First-principles data

1. monoclinic Cu2HgS3SeSi (Cm), (0 1 0) face, 15.5 Å thick: HSE06 electron affinity 4.49 eV
2. cubic tantalum osmium antimonide (TaOsSb) (F-43m), (1 1 0) face, 13.1 Å thick: HSE06 electron affinity 4.06 eV
3. rhombohedral ordered ZnS0.2Se0.6Te0.2 (R3m), (11-20) face, 4.0 Å thick: PBEsol+D3(BJ) electron affinity 3.02 eV
4. orthorhombic ordered BaSe0.8Te0.2 (Immm), (1 0 0) face, 9.4 Å thick: r2SCAN electron affinity 1.93 eV
5. HfGeO4 (P4/nbm), (100) surface, 7.6 Å film: r2SCAN+D3(BJ)-ATM electron affinity 3.66 eV
6. monoclinic Pb6S5Te (P2/m), (1 1 0) face, 11.0 Å thick: r2SCAN electron affinity 3.91 eV
7. monoclinic rubidium calcium tin selenide (Rb2CaSn2Se4) (C2/m), (0 1 0) face, 8.3 Å thick: r2SCAN electron affinity 2.92 eV
8. CsCNSe (Pnma), (100) surface, 4.0 Å film: SCAN+rVV10 electron affinity 1.33 eV
9. ordered MoSe1.5Te0.5, substitutional S on the Se site (site 2 of 3) in a sheet, 1 of 18 replaced: PBEsol (remark: doubtful) electron affinity 4.03 eV
10. rhombohedral calcium iodide (CaI2) (R-3m), two-dimensional structure, N = 4 layers: HSEsol electron affinity 2.61 eV
11. pyrite-type GeN2, (0 0 1) face, 4.7 Å thick: PBEsol electron affinity 4.06 eV
12. hexagonal molybdenum ditelluride (MoTe2) (P63mc), two-dimensional structure, 1L: MS1 electron affinity 3.84 eV; vs expt.: MoTe2 (P63/mmc): electron affinity = 4.14 eV (film, 5.6 nm, UPS valence edge combined with the Tauc gap)